Calculated properties

MS2 run on Ca2SnS3 (P-3m1, trigonal) finished: computed bandgap = 1.87 eV
DFT (PBEsol) run on Pt3PdSi2 (Cm, monoclinic) finished: computed bandgap = 0.00 eV
HSE06 hybrid DFT run on palmierite-type Ba3Nb2O8 (R-3m), -3% biaxial strain in the (10-10) plane, other dimensions held finished: computed bandgap = 6.26 eV
HSE06 hybrid DFT run on CdPtNiPb (F-43m, cubic) finished: computed bandgap = 0.00 eV
mTASK run on YIn2AlN4 (I-4, tetragonal), on the lattice of ScIn2AlN4 finished: computed bandgap = 2.48 eV
HSE12 run on Al2Cu (C2/c, monoclinic) finished: computed bandgap = 0.00 eV [lab value: Al2Cu (Al2Cu type, I4/mcm): band gap = 0 eV (a metal, no gap)]
r2SCAN+SOC run on Mg3Hg2Te5 (R3m), at 2 GPa finished: computed bandgap = 0.68 eV
WC run on In2AlP2Sb (P3m1, trigonal) (remark: doubtful: the gap is so narrow that the bands may be crossed or inverted) finished: computed bandgap = 0.10 eV
DFT-LDA run on Mg4ZnCdS6 (C2/m), at 20 GPa finished: computed bandgap = 1.67 eV
DFT-LDA run on Na2PbI4 (Cmmm, orthorhombic), -1.2% biaxial strain in the (001) plane finished: computed bandgap = 2.54 eV
r2SCAN+D3(BJ) run on beta-mercuric iodide, at 0.5 GPa finished: computed bandgap = 2.04 eV [lab value: HgI2 (β, Cmc21) at ambient pressure: band gap = 2.39 eV]
DFT (PBEsol) run on Y6Co4NiPd (I4/mmm, tetragonal), +2.4% uniaxial strain along [100] finished: computed bandgap = 0.00 eV
HISS run on Nb2Ru2CN (Pm) finished: computed bandgap = 0.00 eV
BEEF-vdW run on TiGeSi (Imm2) finished: computed bandgap = 0.00 eV
HSE06 hybrid DFT run on Cs4Br2IClF4 (Amm2, orthorhombic) finished: computed bandgap = 3.83 eV
r2SCAN meta-GGA run on Mg2CdZnO4 (Cm, monoclinic), -0.5% biaxial strain in the (001) plane finished: computed bandgap = 1.91 eV
PBEsol+D3 run on Ga2GeTe (I-42d, tetragonal) finished: computed bandgap = 0.37 eV
r2SCAN meta-GGA run on TaW5 (Cmmm, orthorhombic), -3.6% uniaxial strain along [001], other dimensions held finished: computed bandgap = 0.00 eV
r2SCAN+SOC run on NaLi2AgI4 (I-42m, tetragonal) finished: computed bandgap = 3.46 eV
HSE06 hybrid DFT run on CsCl-type LiPd (Pm-3m, cubic) finished: computed bandgap = 0.00 eV
HSE12 run on HfNbBN (R3m, rhombohedral), on the lattice of HfNbCN finished: computed bandgap = 0.00 eV
GAM run on Ag2GeTe2S (Cmc2_1, orthorhombic) (remark: doubtful: the gap is so narrow that the bands may be crossed or inverted) finished: computed bandgap = 0.07 eV
r2SCAN meta-GGA run on ruthenium aluminide (P2_13, cubic), on the lattice of PtAl finished: computed bandgap = 0.00 eV [lab value: unstrained RuAl (Pm-3m): band gap = 0 eV (metallic, no gap)]
GLLB-SC run on ZrPdSn (F-43m, cubic), +1% biaxial strain in the (111) plane finished: computed bandgap = 0.36 eV
HSE06 hybrid DFT run on ScTiFe2Re2 (Imm2) (remark: doubtful) finished: computed bandgap = 0.00 eV
HSE06 hybrid DFT run on Ba2GaO3Cl (P4/nmm, tetragonal), on the lattice of Ba2InO3Cl finished: computed bandgap = 2.93 eV
HSE06 hybrid DFT run on GaB3N4 (P-43m, cubic) finished: computed bandgap = 5.00 eV
HSE12 run on RhNiIn2 (Fm-3m) finished: computed bandgap = 0.00 eV
MS2 run on Nb2IrCu (P4/mmm, tetragonal), on the lattice of Nb2IrPd finished: computed bandgap = 0.00 eV
HSE06 hybrid DFT run on yttrium oxytelluride (I4/mmm, tetragonal), +0.8% biaxial strain in the (110) plane finished: computed bandgap = 1.66 eV
HSE06 hybrid DFT run on Ca2MgGa3 (R-3m, rhombohedral) finished: computed bandgap = 0.00 eV
TM run on KIrS2 (P-3m1) finished: computed bandgap = 1.33 eV